Calculated properties

Formula & Space group & System & Functional & Result & measured \\
\hline
Cd2SSe & - & sheet & GGA-PBEsol & calculated smallest direct gap 1.720 eV & - \\
Pb₃C₂Ge & P3m1 & - & WC & DOS near E_F (about ±0.2 eV) 0.242 states/eV per atom & - \\
molybdenum (Mo) & - & - & rSCAN & DOS near E_F (about ±0.2 eV) 0.580 states/eV per atom; mean Fermi speed 8.216 10⁵ m/s & - \\
TaW2MoS8 & Pmm2 & -3% uniaxial strain along [100] & rev-vdW-DF2 & V/N 17.8 Å³ per atom & - \\
In₃As₂Sb & Cm & - & PET-OMAD-S (machine-learned potential) & energy difference ΔE with respect to the Cm arrangement having 50% dissimilar-atom pairs 5.635 meV atom⁻¹ & - \\
indium arsenide In₆As & R-3m & - & GGA-PBE & DOS near E_F (about ±0.4 eV) 0.451 states/eV per atom & - \\
HfSSe & - & sheet, +2.4% biaxial strain in its plane & GGA-PBEsol & VBM depth below vacuum 5.92 eV & - \\
In2Ga3P3As2 & Cm & -2.25% biaxial strain in the (100) plane, other dimensions held & HSE06@PBE & calculated energy band gap 1.44 eV & - \\
tantalum niobium telluride TaNbTe₅ & Pm & - & GGA-PBE & unit-cell parameter a 5.543 Å; unit-cell edge length b 5.575 Å; lattice parameter c 8.598 Å; ρ 5.981 g/cm³; nearest-neighbor distance averaged over all atoms 2.716 Å; β angle of the conventional unit cell 107.7 ° & - \\
Mg2ZnO3 & I4/mmm & - & GGA-PBEsol & hole eff. mass (directional harmonic avg.) 0.833 m₀ & - \\
Ga2AlAs3 & Imm2 & +1.6% uniaxial strain along [010] & r²SCAN & V/N 23.1 Å³ per atom & - \\
gallium aluminum arsenide GaAl₂As₃ & I-4m2 & under uniaxial strain of +2% in the [001] direction, other dimensions fixed & GGA-PBEsol & nearest-neighbor distance averaged over all atoms 2.473 Å; d_min(Al–first shell) 2.473 Å; largest Al–ligand distance in the first coordination shell 2.476 Å & - \\
rubidium silver fluoride RbAgF₃ & Pm-3m & +0.5% [111] uniaxial strain & SevenNet-0 (machine-learned potential) & V/N 17.4 Å³ per atom & unstrained RbAgF3 (I4/mcm): volume = 16.94 Å³/atom (diffraction) \\
ordered Ga₀.₅Al₀.₅N & P3m1 & - & optB88-vdW & V/N 11.3 Å³ per atom & - \\
wurtzite GaAs & P63mc & +1.5% uniaxial strain along [0001] & GGA-PBEsol & energy relative to the unstrained structure 2.206 meV atom⁻¹; σ (uniaxial, tension positive) 2.060 GPa & - \\
Sc3GaC & Pm-3m & - & GGA-PBE & V/N 17.9 Å³ per atom & - \\